Calculated properties

We ran PBE0@PBE on SnSi5C6 in P3m1 (+2.4% uniaxial strain along [0001]) and found that its calculated smallest direct gap is 3.717 eV. We ran vdW-DF-cx on BaPbTi2O6 in P4/mmm, No. 123 and found that its calculated smallest direct gap is 1.931 eV. We ran PBEsol+D3(BJ) on normal spinel magnesium aluminate and found that its calculated smallest direct gap is 5.324 eV. When SnPtS4 in P2/m, No. 10 (under biaxial strain of +1% in the (100) plane, other dimensions fixed) is calculated with PBE+D3(BJ), the calculated smallest direct gap is 1.085 eV. When CuAlSiSe4 in I-4, No. 82 (-1.5% (001) biaxial strain) is calculated with LDA, the calculated smallest direct gap is 1.830 eV. When AgYO2 in R-3m, No. 166 is calculated with PBE, the calculated smallest direct gap is 2.172 eV. When Na2AuP in Cmcm, No. 63 ([001] axis strained uniaxially by +1%) is calculated with mBJ, the calculated smallest direct gap is 1.275 eV. When Na2TeO3 in Pma2 (+1.5% uniaxial strain along [100], other dimensions held) is calculated with PBE, the calculated smallest direct gap is 3.243 eV. We ran LDA on Sr2ZrSnO6 in C2/m, No. 12 and found that its calculated smallest direct gap is 3.837 eV. We ran HSEsol on ZrSiO4 in Cmmm (at 12 GPa) and found that its calculated smallest direct gap is 3.158 eV. When ordered Ge0.5Si0.5O2 in Ima2, No. 46 (pressure: 1.5 GPa) is calculated with HSE06@PBE, the calculated smallest direct gap is 5.887 eV. When W2MoSi6 in C222, No. 21 (under biaxial strain of -3% in the (010) plane, other dimensions fixed) is calculated with HSE03 (remark: doubtful: the gap is so narrow that the bands may be crossed or inverted), the calculated smallest direct gap is 0.708 eV. We ran HSE06 on TiSiC2 in R3m, No. 160 and found that its calculated smallest direct gap is 2.238 eV. We ran HSE03 on Sc2InN3 in P-3m1, No. 164 (+2.4% (0001) biaxial strain) and found that its calculated smallest direct gap is 3.207 eV. In the lab, unstrained SiO2 (P42/mnm) shows an optical gap of 8.75 eV (single crystal, 290 K, optical absorption threshold). We ran PBE0@PBE on orthorhombic tridymite (silica) in C2221, No. 20 ([100] axis strained uniaxially by +1%) and found that its calculated smallest direct gap is 8.099 eV. In the lab, ZrO2 (tetragonal, P42/nmc) shows a smallest direct gap of 5.87 eV (film, nanostructure, 5 nm layers in Al2O3 nanolaminate, Al2O3 absorption subtracted, optical transmission and reflection). We ran GW (G0W0@LDA) on t-zirconium dioxide and found that its calculated smallest direct gap is 5.897 eV.